Computed values

tetragonal BaLaAlO$_4$ [P4/mmm, tetragonal] by DFT-r2SCAN -> volume 13.7 Å³/atom
RbSc(SO4)2 [P-3c1] by DFT-r2SCAN -> volume 15.2 Å³/atom
Na2Ni3O6 [C2/m] by r²SCAN+U -> volume 10.4 Å³/atom
Ba3SnO [Imma] by DFT-PBE -> volume 33.1 Å³/atom; vs lab value: Ba3SnO (Pm-3m): volume = 32.34 Å³/atom (diffraction)
tetragonal U$_2$Ru$_5$PdC$_2$ [P4/mmm, tetragonal] by r²SCAN+rVV10 -> volume 14.5 Å³/atom
monoclinic Mn$_2$OF$_2$ [Cc, monoclinic] by r²SCAN+U -> volume 12.6 Å³/atom
rhombohedral NbPS$_3$ [R$\bar{3}$, rhombohedral] by r²SCAN+rVV10 -> volume 19.1 Å³/atom
tetragonal Cs$_2$PbO$_2$F$_2$ [I4/mmm, tetragonal] by r²SCAN+rVV10 -> volume 19.8 Å³/atom
rhombohedral Ni$_3$In$_2$ [R$\bar{3}$m, rhombohedral] by DFT-r2SCAN -> volume 15.1 Å³/atom
BeMoF6 [R-3] by r²SCAN+U -> volume 10.9 Å³/atom
tetragonal Sc$_2$MgGe$_2$ [P4/mbm, tetragonal] by DFT-r2SCAN -> volume 19.3 Å³/atom
tetragonal GeNbO$_4$ [I4$_1$/a, tetragonal] by r²SCAN+rVV10 -> volume 10.0 Å³/atom